{"compound": "CdO4Sn3", "space_group": "P4mm, #99", "method": "MACE-MPA-0+D3(BJ) (machine-learned potential)", "remark": "without LO-TO splitting", "highest-frequency Γ mode without LO–TO splitting [cm^-1]": 483}
{"compound": "A-lanthanum(III) oxide", "system": "+1.5% uniaxial strain along [1-100], other dimensions held", "method": "PBEsol", "remark": "without LO-TO splitting", "highest-frequency Γ mode without LO–TO splitting [cm^-1]": 434, "lab value": "unstrained La2O3 (P-3m1): highest zone-centre phonon 408 cm⁻¹ (single crystal, Raman spectroscopy)"}